InSbTe<sub>3</sub> [R3m], 2D form, 1-layer slab by revPBE+D3(BJ) (remark: doubtful: it includes the strain energy of another functional's geometry) => E<sub>form</sub> -0.1 eV atom⁻¹
CsCl-type TiRu, V<sub>Ti</sub><sup>0</sup> center, 32-site supercell by DFT (LDA) => average DOS within approximately ±0.4 eV of the Fermi level 0.393 states/eV per atom
epsilon-indium monoselenide, 2D form, thickness of 2 layers by PBE0@PBE => CBM depth below vacuum 4.1 eV [lab value: InSe (layered, R3m): electron affinity = 4.45 eV (few layers)]
AuCuSb<sub>2</sub> (10-10) [P-3m1], thickness t = 3.7 Å by PBEsol+D3 (remark: doubtful: it includes the strain energy of another functional's geometry) => surface formation energy 0.9 J/m²
GaAlAsSb [R3m] by MACE-MPA-0 (machine-learned potential) => E<sub>form</sub> -0.3 eV atom⁻¹
WMoO<sub>6</sub> [Pc], Cl<sub>O</sub> center (site 3 of 6), doped with 8.33% chlorine by TPSS (remark: doubtful: the moment doesn't fit the electron count, so bands are partly filled on this k-mesh) => cell spin magnetic moment 0.520 Bohr magnetons, maximum spin magnetic moment on a single atom 0.260 Bohr magnetons
GaAl5P3Sb3 [P1], neutral Al vacancy (site 4 of 5), 24-atom cell by DFT (LDA) => calculated HOMO-LUMO gap 0.000 eV
TaSiC2 [P3m1], Nb substituting for Ta (site 1 of 2), 1 in 8 by vdW-DF-cx (remark: doubtful: it includes the strain energy of another functional's geometry) => substitutional energy 0.1 eV
PbCdHgSeTe<sub>2</sub> [Cm] by LAK (remark: doubtful) => hole eff. mass (directional harmonic avg.) 0.618 m_e
Ti3HfCN3 [R3m], (11-20) surface, 7.7 Å film by DFT-PBE => surface formation energy 2.8 J/m²
KLaTi<sub>2</sub>O<sub>6</sub> [P4/mmm], V<sub>K</sub><sup>0</sup> center, 40-atom supercell, elemental reference states by SevenNet-0 (machine-learned potential) => energy of formation 3.2 eV
cubic perovskite calcium stannate [Pm-3m] by DFT-r2SCAN => B<sub>0</sub> 173 GPa [lab value: CaSnO3 (GdFeO3-type perovskite, Pnma): bulk modulus = 163 GPa (isothermal, from high-pressure compression)]
BaPbSO<sub>5</sub> [Cm] by DFT-PBE => density ρ 5.318 g cm⁻³, average nearest-neighbour interatomic distance 1.817 Å, unit-cell edge length a 14.35 Å, unit-cell parameter b 5.900 Å, c 7.439 Å, lattice angle β of the conventional cell 115.1 °
ZrMoS<sub>4</sub> [P-6m2], As<sub>S</sub> center (next to 3 Zr), 1 of 16 replaced by DFT (LDA) (remark: doubtful: it includes the strain energy of another functional's geometry) => substitutional energy 2.5 eV
α-germanium telluride [R3m], V<sub>Te</sub><sup>0</sup> center, biaxially strained by +1.6% in the (0001) plane, supercell of 32 atoms, germanium-rich by DFT-PBEsol => energy of formation 1.8 eV
In<sub>3</sub>NAs<sub>2</sub> (11-20) [P3m1], thickness t = 4.0 Å by PET-OMat-S (machine-learned potential) => surface formation energy 0.2 J/m²